* mercuric chloride (Pnma), (100) biaxial strain, ε = +4.5%: evGW0@r2SCAN calculated band-gap energy 6.13 eV; vs expt.: unstrained HgCl2 (Pnma): band gap = 4.4 eV
* In$_3$Ni$_4$Y$_2$ (P-3m1): GGA-PBEsol atomic volume 17.3 Å3/atom
* CdNaPS$_4$ (I-4): TASK (remark: doubtful) conduction-band effective mass 5.13 mₑ
* MgAg3 (Pmmn): EAM (force field) atomic volume 18.3 Å3/atom; vs expt.: MgAg3 (Pm-3m): volume = 17.34 Å³/atom (diffraction)
* Ir$_2$U (Fd-3m): LDA net magnetic moment μ 0.29 Bohr magnetons per atom
* HfPtS2Se2 (Cm): r2SCAN+rVV10 conduction-band effective mass 0.41 mₑ
* Zr3Rh2Ga4 (P-6), at 4 GPa: HSE atomic volume 16.7 Å3/atom
* ScCo2Si2 (I4/mmm): GGA-PBEsol atomic volume 13.2 Å3/atom